First-principles data

Ga4Se3Te3 (P2/m), on the lattice of Al4Se3Te3 by PBE+D3(BJ) → DOS within ~0.2 eV of EF 0.356 states/eV per atom
orthorhombic Na2PtO2 (Immm), +1.5% uniaxial strain along [001] by DFT-PBE → average volume per atom 14.2 Å^3/atom [measured: unstrained Na2PtO2 (Immm): volume = 13.71 Å³/atom (diffraction)]
tetragonal BaPbTi2O6 (P4mm) by DFT (r2SCAN) → formation energy -3.01 eV atom⁻¹
orthorhombic WMo2 (Fmmm), +2% uniaxial strain along [001], other dimensions held by EAM (force field) → total energy per atom referenced to zero strain 8.821 meV atom⁻¹, σ_uniaxial (tensile > 0) 8.789 GPa
1T-hafnium disulfide, -1.5% biaxial strain in the (0001) plane by optB88-vdW → average volume per atom 21.8 Å^3/atom
monoclinic Co2Ni2SiGe3 (Pm) by DFT (r2SCAN) → DOS within ~0.2 eV of EF 0.346 states/eV per atom
fergusonite yttrium niobate by DFT (r2SCAN) (remark: without LO-TO splitting) → highest-frequency Γ mode without LO–TO splitting 811 cm^-1 [measured: highest zone-centre phonon = 832 cm⁻¹ (M fergusonite (monoclinic), Raman-active modes only, Raman spectroscopy)]
monoclinic InB5N6 (Cm) by DFT (LDA) → computed VBM–CBM gap 2.34 eV
cubic SrCo2 (Fd-3m), on the lattice of SrRh2 by DFT-PBEsol → net spin moment 0.87 μ_B/atom
orthorhombic Mg2ScTaO6 (Pmm2) by DFT-PBE (remark: doubtful) → direction-averaged hole mass mh (harmonic mean) 2.591 mₑ
tetragonal bismuth sodium titanate (NaBiTi2O6) (P4mm) by hybrid DFT (HSE06) → computed VBM–CBM gap 4.06 eV [measured: Na0.5Bi0.5TiO3 (alloy, R3c): optical gap = 3.03 eV (ceramic, UV-visible)]
cubic TaRu3 (Pm-3m) by vdW-DF2 → average volume per atom 15.9 Å^3/atom